crystal & space group & case & observed & theory & remark & result \\
\hline
GeO2, doped with 10^18.3 cm⁻³ Al, grown at 700 °C with anion share 0.9 and 10^−0.5 bar of hydrogen & - & - & - & VASP (PBEsol with hybrid band edges) & hydrogen from H2 or its compound with the anion, whichever gives it the lower chemical potential & acceptor level 0.313 eV \\
HfSeS & F$\bar{4}$3m, No. 216 & - & - & HSE & - & calculated band gap 0.99 eV \\
Si(O)(O)–Si(O) dimer terminated by H$_3$CO on the left and NH$_2$ on the right at a strain of +1.5% & - & - & - & VASP (PBE, half hole) & - & O 1s shift 0.40 eV; Si 2p shift of the left atom 2.49 eV \\
BaHgO$_2$ & R$\bar{3}$m, No. 166 & - & - & HSE & - & calculated band gap 3.98 eV \\
cubic vanadium carbide & - & - & volume 9.14 Å³/atom (diffraction) & r2SCAN+rVV10 & - & volume 8.9 Å³ per atom \\
IrB$_3$S$_3$ & Cm, No. 8 & (010) facet & - & r²SCAN & - & ionization potential 5.78 eV \\
TaNbC2 & P63/mmc & - & - & r²SCAN & - & calculated band gap 0.00 eV \\
ZrCuSi$_2$ & P4/nmm, No. 129 & - & - & GGA-PBE & - & volume 15.6 Å³ per atom \\
NbSBr & I-4m2 & - & - & r²SCAN & - & formation energy -1.24 eV per atom \\
LiLuO$_2$ & I4$_1$/amd, No. 141 & - & - & DD-r2SCANH with spin-orbit coupling & - & excess of the least direct gap over the band gap by DD-r2SCANH 0.00 eV \\
C: diamond with 4 H added, in charge state −1, structure 424332 & - & - & - & our DFT code (PBEsol) & - & energy from the start -0.75 eV \\
KRaAs & F$\bar{4}$3m, No. 216 & - & - & r2SCAN+rVV10 & - & formation energy -0.89 eV per atom \\
BaRuO$_5$ & R32, No. 155 & - & - & r2SCAN+rVV10 & - & net magnetic moment 0.00 μB per atom \\
GdPt$_2$B$_2$C & I4/mmm, No. 139 & - & - & r²SCAN & - & formation energy -0.69 eV per atom \\
Ra$_2$ZnBi$_2$ & Ibam, No. 72 & - & - & r2SCAN+rVV10 & - & density 7.80 g/cm³; energy above competing phases -39 meV/atom; cohesive energy 2.86 eV/atom \\
ScPtGa & Pnma, No. 62 & - & - & r²SCAN & - & formation energy -1.15 eV per atom \\
PbIF & P4/nmm & - & - & r2SCAN+rVV10 & - & density 7.43 g/cm³; energy above competing phases -15 meV/atom; cohesive energy 3.50 eV/atom \\
GaAs containing 10^19.5 Be atoms/cm³, grown at 480 °C and anion richness 0.8 (0 = anion-poor, 1 = anion-rich) & - & - & - & VASP (PBEsol) & - & log10 of the holes per cm³ 19.50; log10 of the compensating charge per cm³ 12.98; log10 of the solubility per cm³ 20.40; supersaturation -0.350 eV \\
MoS2, doped with 10^18.3 cm⁻³ Nb, grown at 480 °C with anion share 0 & - & - & - & HSE06 defect energies with mass action & - & log10 of the holes per cm³ 17.35; supersaturation -0.133 eV \\
cesium magnesium iodide (CsMgI$_3$) & P6$_3$/mmc, No. 194 & - & - & r2SCAN+rVV10 & - & density 4.46 g/cm³; energy above competing phases -17 meV/atom; cohesive energy 2.87 eV/atom \\
cation-first junction between AlSb and underlying Ga$_3$InAs$_2$Sb$_2$ held at +0% strain & - & - & - & HSE06 with PBE spin-orbit shift and PBE potential alignment & positive if it keeps its carrier in the second material & valence band offset 0.0907 eV; conduction band offset 0.964 eV \\
nickel diselenide (NiSe$_2$) & P$\bar{1}$, No. 2 & (1$\bar{1}$0) facet, no spin & - & r2SCAN+rVV10 & - & surface energy 0.55 J/m² \\
yttrium fluoride (YF$_3$) & P6$_3$/m, No. 176 & - & - & r²SCAN & - & calculated least direct gap 9.12 eV \\
Ruddlesden-Popper SrLa$_2$Al$_2$O$_7$ & - & gap: HSE06, wavelength: 589, thickness: 500 & - & r2SCAN with independent particles and HSE06's gap, where absorption reaches 1 per μm & by direct transitions alone, 1.12 eV above the indirect gap & photon energy at which absorption reaches 1 per μm 5.52 eV \\
fluorite-type barium bromide & - & - & - & a calculation of Eu²⁺'s light (r2SCAN+U ΔSCF and a learned potential's force constants) & - & width of Eu²⁺'s emission band at 300 K 122 meV \\
Ca3Ti2Ta2N8 & C2/m & - & - & r²SCAN & - & net magnetic moment 0.00 μB per atom \\
GaAlO3 & Pna21 & - & - & r²SCAN & - & volume 9.6 Å³ per atom \\
Er$_3$Ni$_2$Bi$_3$ & Imm2, No. 44 & - & - & r²SCAN & - & density 10.73 g/cm³; energy above competing phases 27 meV/atom; states at Fermi level 0.12 per eV per atom \\
Ir3Ru/Ru(0001) at +2% strain & - & - & - & our DFT code (PBE) & - & lowest exchange energy with the second layer 0.28 eV; height of OH above the scaling line 0.13 eV; overpotential of oxygen reduction 1.21 V; overpotential of hydrogen evolution 0.22 V \\
rubidium niobate (RbNbO$_3$) & P$\bar{1}$, No. 2 & - & - & r2SCAN+rVV10 & - & density 4.21 g/cm³; energy above competing phases 20 meV/atom; cohesive energy 5.97 eV/atom \\
thallium chloride (TlCl) & Cmcm, No. 63 & (010) facet & - & r2SCAN+rVV10 & - & semilocal electron affinity 2.83 eV; semilocal ionisation energy 5.40 eV \\
Mg$_4$Rh$_3$PtGa & Amm2, No. 38 & - & - & r²SCAN & - & density 8.11 g/cm³; energy above competing phases 20 meV/atom; cohesive energy 4.18 eV/atom; states at Fermi level 0.23 per eV per atom \\